With r2SCAN, we obtain for MnNb3O6 (space group C2/m) an average volume per atom of 11.8 Å³/atom. Measurements on MnNb3O6 (Immm) find a volume of 11.77 Å³/atom (298 K, diffraction). With r²SCAN+rVV10, we obtain for the (001) facet of Ag5Cl5Hg4P8 (space group C2/m) (atoms: as cut) an ionization energy (IE) calculated with a semilocal XC functional of 4.91 eV and an electron affinity Eea calculated with a semilocal XC functional of 3.54 eV. With r²SCAN+rVV10, we obtain for the (021) surface of Li3GdBr6 (space group C2) a surface formation energy of 0.26 J m⁻². With r2SCAN, we obtain for the (11-28) facet of BCa3O3Sb (space group P6_3/mmc) a surface formation energy of 0.91 J m⁻². Calculations on interstitial Li in monoclinic ZrO2 (space group P21/c) with r2SCAN yield a V(host + one Li atom) − V(host) of 3.8 Å³ and a Li-induced change in net cell magnetic moment (one atom added) of 0.00 μ_B. With r²SCAN+rVV10, we obtain for Cu3Pt4 (space group R-3m) an enthalpy of formation of -0.15 eV per atom. Calculations on the (301) facet of BiInTe (space group Pnma) with r2SCAN (remark: perhaps lowered by a distortion) yield a surface formation energy of 0.37 J m⁻². With r2SCAN, we obtain for the (001) facet of triclinic rubidium niobate a surface formation energy of 0.32 J m⁻². Calculations on the (100) facet of AsCu12S16Sb3 (space group Amm2) with r2SCAN yield a surface formation energy of 0.33 J m⁻². Calculations on the (001) facet of Au7Cu5 (space group C2/m) with r2SCAN yield a surface formation energy of 0.97 J m⁻². With r2SCAN, we obtain for interstitial B in Nb2V2C3 (space group C2/m) a binding energy of a single interstitial B atom of -0.82 eV, a V(host + one B atom) − V(host) of 4.8 Å³ and a B-induced change in net cell magnetic moment (one atom added) of 0.00 μ_B. With HSE06, we obtain for N3NaSi2 (space group Cmc2_1) an enthalpy of formation of -1.10 eV per atom. Calculations on GaO6SbSn (space group P4_2nm) with r2SCAN yield an enthalpy of formation of -1.83 eV per atom. Calculations on AgLa4O7 (space group P-1) with HSE06 (remark: the magnetic order is undecided) yield a largest local moment of 0.36 μ_B and a saturation magnetization of 0.00 T. Calculations on the (100) facet of GaPS2Se2 (space group P2_1/c) (slab: large) with the study of adsorption in HSE06+D4 (starting from r²SCAN+rVV10's structures) yield a ΔE_ads(CO) at the HSE06-D4 level of -0.14 eV. With r2SCAN, we obtain for RbZn11 (space group I4_1/amd) a crystallographic density Dx of 6.75 g/cm3, an E_hull (compound itself excluded from the hull) of 51 meV atom⁻¹, a cohesive energy of 1.44 eV per atom and a DOS at EF of 0.22 per eV per atom. Calculations on the (110) facet of pyrochlore Bi2O7Os2 with PBEsol yield a surface formation energy of 0.92 J m⁻². Calculations on O4Rb5Y (space group Pbca) with HSE06 yield a calculated Eg of 3.18 eV. With r2SCAN, we obtain for the (001) facet of dibarium silicate (Ba2SiO4) (space group Pnma) a surface formation energy of 0.70 J m⁻². With r2SCAN, we obtain for the (100) facet of inverse spinel nickel(II) aluminate (space group Imma) a surface formation energy of 1.76 J m⁻². Calculations on the (100) facet of AgCuSnTe4Zn (space group I-4) with the study of adsorption in HSE06 (starting from r²SCAN's structures) yield an energy of adsorption of CO from the Heyd–Scuseria–Ernzerhof (HSE06) functional of -0.31 eV. Calculations on a dilute Zr dopant in Hf2N3Ti2 (space group C2/m) with r2SCAN yield a solution enthalpy ΔH_sol of zirconium of -0.51 eV, a solution energy of Zr at the solubility limit of 0.15 eV and a change in supercell volume due to one Zr atom of 0.9 Å³. With r2SCAN, we obtain for Nb2Sn (space group P4_2/mnm) an average volume per atom of 19.1 Å³/atom. With r2SCAN, we obtain for the (110) facet of B2FeIr5Sc2 (space group P4/mbm) a vacuum work function of 4.10 eV. With r²SCAN+rVV10, we obtain for AuB26N27 (space group Cm) a bulk elastic modulus of 130 GPa. With r2SCAN, we obtain for the (103) facet of CuGe2Hf (space group P4/nmm) a vacuum work function of 4.50 eV. Calculations on Ba2CoO4 (space group P21/c) with r²SCAN+U yield a particle elongation (Gibbs–Wulff construction) of 1.015, an equilibrium morphology flatness of 1.07, a fraction of the Wulff shape covered by the predominant {hkl} family of 22 %, a Wulff-shape surface energy Σγ_hkl A_hkl/ΣA_hkl of 0.72 J m⁻² and a formation energy of a 5 nm nanoparticle of -2.162 eV per atom. Calculations on the (111) surface of Zr5N2 (space group C2/c) with PBEsol yield a surface formation energy of 2.15 J m⁻². With PBEsol, we obtain for orthorhombic yttrium monoaluminate a net magnetization of 0.00 Bohr magnetons per atom. With RPA, on RPBE's structures, we obtain for the (10-11) facet of MgNi6Si4 (space group P-6m2) a RPA adsorption energy of CO of -1.50 eV. Calculations on N7Zr8 (space group C2/m) with PBEsol yield a modulus of rigidity (G) of 138 GPa and a Young's modulus of 348 GPa. Calculations on NbFe6Ge6 (space group P6/mmm) with r2SCAN yield a net magnetization of 0.00 Bohr magnetons per atom.